Simulation summary

When tetragonal BrClNa2(110) surface in P4/mmm (thickness t = 5.8 Å) is calculated with PBE+D3 (remark: doubtful: it includes the strain energy of another functional's geometry), the γ_surf is 0.29 J m⁻².

We ran DFT (LDA) on orthorhombic Al2PtTa(010) surface in Pmc21 (thickness t = 17.0 Å) and found that its density of states N(E) averaged over approximately EF ± 0.2 eV is 0.665 states/eV per atom.

We ran SevenNet-0 (machine-learned potential) on monoclinic AlGa3Mg2O8 in Cm and found that its E_form is -2.36 eV atom⁻¹.

We ran TPSS on neutral antisite hafnium on the magnesium sublattice (4-fold site) in monoclinic HfMg4O8Zr in C2/m (supercell size: 28 atoms) and found that its computed width of the largest electronic gap close to EF is 3.774 eV and its computed energy separation between the highest filled and lowest empty states is 0.089 eV.

We ran DFT (LDA) on rhombohedral C2TaY(11-20) surface in R-3m (thickness t = 8.1 Å) and found that its γ_surf is 2.88 J m⁻².

We ran DFT (PBEsol) on tetragonal CaFe2P2(100) surface in I4/mmm (thickness t = 5.7 Å) and found that its mean nearest-neighbour distance is 2.318 Å, its slab thickness between the outermost nuclei is 4.048 Å and its closest atom–atom distance is 2.135 Å.

When the (110) surface of zinc-blende ZnSe in F-43m (8.0 Å film) is calculated with HSE06@PBE, the E_vac − E_VBM is 6.37 eV. In experiments on the (110) surface of ZnSe (F-43m), the ionisation energy is 6.82 eV ((110) face).

We ran RPBE on rhombohedral AsGaInSb(11-20) surface in R3m (thickness t = 6.4 Å) and found that its E_vac − E_CBM is 4.44 eV.

When a neutral Se vacancy (next to 1 Ga and 3 In) in ScInGa2Se6 in P-3m1 (40-atom cell) is calculated with DFT (LDA), the density of states N(E) averaged over approximately EF ± 0.4 eV is 0.300 states/eV per atom.

When trigonal K6O5S in P31m is calculated with DFT (LDA) (remark: doubtful: the cell and its end members may not have kept one structure), the mixing energy relative to KS and KO in the P-62m structure is -2.957 meV/atom.

We ran DFT (LDA) on phosphorus on the selenium site (site 2 of 3) in rhombohedral Hg2Mg2Se3Te in R3m (substitution level 1/12) (remark: doubtful: the moment doesn't fit the electron count, so bands are partly filled on this k-mesh) and found that its M_tot per cell is 0.509 Bohr magnetons and its maximum local spin moment is 0.087 Bohr magnetons.

When trigonal AuInPdSn(11-20) surface in P3m1 (thickness t = 8.4 Å) is calculated with DFT (PBEsol), the mean nearest-neighbour distance is 2.689 Å, the slab thickness between the outermost nuclei is 6.390 Å and the closest atom–atom distance is 2.645 Å.